Simulation summary

Mg₃TaSe₄ (#65) by LAK -> calculated band gap Eg 0.00 eV
RbNbO3 (P4mm) by PBEsol -> calculated band gap Eg 1.66 eV
NaNCO (#63), at 8 GPa by TASK -> calculated band gap Eg 5.81 eV
ordered Be₂ZnSe₂.₅Te₀.₅ (#156), +1% biaxial strain in the (0001) plane by TASK -> calculated band gap Eg 3.24 eV
KInS2 (Pna21), +2% biaxial strain in the (100) plane by HSE06 -> calculated band gap Eg 3.01 eV
CaLaAuCu (#216) by HSE06 -> calculated band gap Eg 0.00 eV
MnCo₃Fe₂Ni₂ (#115) by PBEsol+SOC (remark: not the ground state) -> calculated band gap Eg 0.00 eV
Hf₄SnS₉Se (#156), at 8 GPa by PBEsol0 -> calculated band gap Eg 1.49 eV
silver aluminum ditelluride (#38) by HSE06 -> calculated band gap Eg 0.00 eV; vs expt.: AgAlTe2 (chalcopyrite, I-42d): band gap 2.27 eV (direct)
Ag₃In₂Sn₂ (#107), +2% biaxial strain in the (001) plane, other dimensions held by SCAN -> calculated band gap Eg 0.00 eV
Sc2O3 (P-3m1) by GW (G0W0@PBE) -> calculated band gap Eg 5.42 eV; vs expt.: Sc2O3 (Ia-3): band gap 6.0 eV (approximate)
C4H10NO5Re (Pca21), at 1 GPa by HSE06+D3 -> calculated band gap Eg 5.24 eV
In₃O (#167) by r²SCAN -> calculated band gap Eg 0.00 eV
Sc₆Se₅ (#12) by AM05 -> calculated band gap Eg 0.00 eV
ordered Mg₀.₂Cd₀.₈S₀.₆Te₀.₁Se₀.₃ (#6), at 6 GPa by TASK -> calculated band gap Eg 2.41 eV
SrMgO₄ (#5), +1.5% biaxial strain in the (100) plane, other dimensions held by RS-DDH -> calculated band gap Eg 6.06 eV
ordered Sn₀.₄₅Ge₀.₁₅Si₀.₄ (#5), +1% uniaxial strain along [001] by r2SCAN+rVV10 (remark: doubtful: the gap is so narrow that the bands may be crossed or inverted) -> calculated band gap Eg 0.02 eV
Ni₃Sb (#221) by MS-PBEl -> calculated band gap Eg 0.00 eV
YVO₃ (#221) by PBEsol+DMFT -> calculated band gap Eg 0.00 eV; vs expt.: YVO3 (orthorhombic distorted perovskite, Pnma): band gap 1.6 eV (single crystal, spectroscopic ellipsometry)
elemental sulfur (#2), at 1 GPa by MS-B86bl -> calculated band gap Eg 2.59 eV; vs expt.: S (Fddd) at ambient pressure: band gap 2.6 eV (300 K)
Cd₂SnPbP₃Sb (#1) by rMS-RPBEl (remark: doubtful: the gap is so narrow that the bands may be crossed or inverted) -> calculated band gap Eg 0.02 eV
Zr₃In₂Ga (#123), -2.25% uniaxial strain along [100] by optB86b-vdW -> calculated band gap Eg 0.00 eV
Mg₂OS (#59) by HSE06 -> calculated band gap Eg 4.31 eV
MgSnAs₂O₈ (#12) by HSE06 -> calculated band gap Eg 3.69 eV
Pd3Cu7 (C2/m), +1.2% uniaxial strain along [001] by PBEsol -> calculated band gap Eg 0.00 eV
MgPb₄S₃Se₂ (#139) by MS-PBEl -> calculated band gap Eg 1.08 eV
Nb₃VO₁₀ (#6) by r²SCAN -> calculated band gap Eg 2.02 eV
Mg₂AuAlTe₄ (#121) by rSCAN -> calculated band gap Eg 1.63 eV
copper aluminum selenide (#160) by PBEsol0 -> calculated band gap Eg 0.81 eV; vs expt.: CuAlSe2 (chalcopyrite, I-42d): band gap 2.67 eV
Sc2CoGaGe (C2/m), -1.5% uniaxial strain along [100] by PBEsol -> calculated band gap Eg 0.00 eV
MgMnTeO₆ (#149), at 4 GPa by HSE06 (remark: not the ground state) -> calculated band gap Eg 3.75 eV
LaSeH (#187) by GW (G0W0@r2SCAN) -> calculated band gap Eg 3.20 eV